La2Ni2SnSiAs2 (P4mm), +1% biaxial strain in the (001) plane by PBEsol -> density of states N(E) averaged over approximately E_F ± 0.2 eV 0.637 states/eV per atom, total energy per atom referenced to zero strain 1.927 meV/atom, average in-plane normal stress (+ tensile, − compressive) 1.472 GPa
Ca6La (R-3) by HSEsol -> density of states N(E) averaged over approximately E_F ± 0.2 eV 1.211 states/eV per atom
GeSi4C2 (R3m), under biaxial strain of +1.5% in the (0001) plane by r2SCAN+D3(BJ)-ATM -> density of states N(E) averaged over approximately E_F ± 0.4 eV 0.141 states/eV per atom
Al3GaB2N6 (P3m1), pressure: 5 GPa by r2SCAN -> effective mass of electrons 0.42 m_0
SrIr2P2 (I4/mmm), -1.5% uniaxial strain along [110] by PBEsol -> density of states N(E) averaged over approximately E_F ± 0.2 eV 0.385 states/eV per atom, total energy per atom referenced to zero strain 3.848 meV/atom, uniaxial stress σ (positive in tension) -4.674 GPa
LiH2I (P21/m) by r2SCAN+D3(BJ) -> calculated bandgap 5.13 eV
RhKF6 (R-3), under biaxial strain of +1% in the (10-10) plane by r2SCAN -> magnetic moment per atom 0.25 μB per atom
Sm3LaN4 (Pm-3m), -3.6% [110] uniaxial strain by r2SCAN -> mean atomic volume 16.4 Å^3/atom
InSb by HSE12s -> calculated bandgap 0.35 eV [experimental value: band gap = 0.17 eV (zincblende, 300 K)]
FeCl2F6 (R-3), with the lattice vectors of OsCl2F6 by rev-vdW-DF2 -> calculated bandgap 0.00 eV
Cu2ZnSiS4 (Pc), -1.5% uniaxial strain along [100] by r2SCAN -> effective mass of electrons 0.25 m_0
HfNi2Si2 (I4/mmm), +0.75% uniaxial strain along [100] by PBEsol -> density of states N(E) averaged over approximately E_F ± 0.2 eV 0.514 states/eV per atom, total energy per atom referenced to zero strain 0.369 meV/atom, uniaxial stress σ (positive in tension) 1.318 GPa
Sn3Ni4Sb (Pmm2) by PBEsol -> mean atomic volume 16.7 Å^3/atom
In2YKCl6 (R3) by PBEsol -> ΔE_f -1.66 eV atom⁻¹
YbCl2 (Pnnm), with the lattice vectors of YbBr2 by r2SCAN (remark: 4f levels left out) -> calculated bandgap 5.65 eV
AgHgCdSiS4 (I-4) by AM05 -> density of states N(E) averaged over approximately E_F ± 0.2 eV 0.556 states/eV per atom
Zn2TiO4 (P4322), -1.5% biaxial strain in the (001) plane by rigid-ion Morse (force field) -> mean atomic volume 10.5 Å^3/atom [experimental value: unstrained Zn2TiO4 (P4322): volume = 10.81 Å³/atom (diffraction)]
Y3Co3Ge (Cmcm) by PBEsol -> ΔE_f -0.40 eV atom⁻¹
Pd15CoMn4 (P4/mmm) by r2SCAN (remark: doubtful: it includes the strain energy of another functional's geometry) -> ΔE_f -0.29 eV atom⁻¹
Zr3Ba4O10 (I4/mmm), pressure: 12 GPa by r2SCAN -> effective mass of electrons 0.51 m_0
Mg2Hg3S4Se (I-4m2) by PBEsol -> min. optical phonon freq. at Γ (imag. as negative) 25.28 cm⁻¹
CsCl-type InLa (Pm-3m) by HSEsol+SOC -> mean atomic volume 29.8 Å^3/atom
C24H12B2N4S4 (P-1), pressure: 2 GPa by r2SCAN+D3(BJ) -> mean atomic volume 10.8 Å^3/atom [experimental value: C24H12B2N4S4 (P-1) at ambient pressure: volume = 12.65 Å³/atom (173 K, diffraction)]
Ga2Si2O7 (C2/m) by PBEsol -> effective mass of electrons 0.37 m_0